Formula; Symmetry; System; Method; Remark; Result; experiment
Te₂P₂S; R-3m; -; DFT-LDA; -; mean electron mass 0.09 electron masses; -
IrCoGe₂; Pmc2₁; on the lattice of RuIrGe2; r²SCAN+rVV10; -; "density of states within about 0.2 eV of the Fermi level 0.321 states/eV per atom; spin polarisation near the Fermi level 0.02 %; largest spin moment on one atom 0.895 μB"; -
α-Bi2O3; P21/c; -0.8% biaxial strain in the (001) plane; DFT (PBEsol); without LO-TO splitting; top optical phonon 517 cm⁻¹; -
hafnon (hafnium silicate); -; -1% biaxial strain in the (100) plane; PET-MAD-S 1.6 (machine-learned potential); -; "mean lattice thermal conductivity at 300 K 21.98 W/(m K); lattice thermal conductivity across the c axis at 300 K 20.63 W/(m K); lattice thermal conductivity along the c axis at 300 K 24.66 W/(m K); mean lattice thermal conductivity at 300 K with a single isotope of each element 22.15 W/(m K)"; unstrained HfSiO4 (I41/amd): thermal conductivity 11 W/(m K) (polycrystal, 295 K)
HfTiMnAu; P4mm; -; HSE03; -; computed band gap 0.00 eV; -
AgMoHf₂; Fm-3m; -; SCAN; -; "density of states within about 0.2 eV of the Fermi level 0.679 states/eV per atom; mean Fermi velocity 4.635 10⁵ m/s"; -
RbCuCl2; C2/m; -; DFT (PBEsol); -; highest zone-centre vibration of the computed cell 426.5 cm⁻¹; -
BiPb₂Cd₂As₃; C2; -; MN15-L; -; density of states within about 0.2 eV of the Fermi level 0.073 states/eV per atom; -
La₄O₄BrClI₂; I4mm; -; MACE-MPA-0 (machine-learned potential); -; energy of formation -3.12 eV per atom; -
Au₂Ca₂AsP; P3m1; -; DFT (PBEsol); -; energy of formation -0.90 eV per atom; -
AgCoEr; Imma; -; DFT (PBEsol); -; energy of formation -0.10 eV per atom; -
CuAuSr₂; Fm-3m; -; HSE06 hybrid DFT; -; lowest optical phonon at the zone centre (negative if imaginary) 48.73 cm⁻¹; -
MgAl2TiO6; R-3; -; DFT (PBEsol); -; bulk modulus 141 GPa; -
1T-titanium disulfide; P-3m1; -2% uniaxial strain along [11-20]; AM05; -; computed band gap 0.00 eV; unstrained TiS2 (P-3m1): band gap 0.2 eV (approximate, degenerate semiconductor)
Ni₄MgCa; F-43m; -; DFT (PBEsol); -; volume 13.7 Å³ per atom; -
half-Heusler titanium cobalt antimonide; -; -3% uniaxial strain along [110]; HSE06 hybrid DFT; -; computed band gap 1.25 eV; -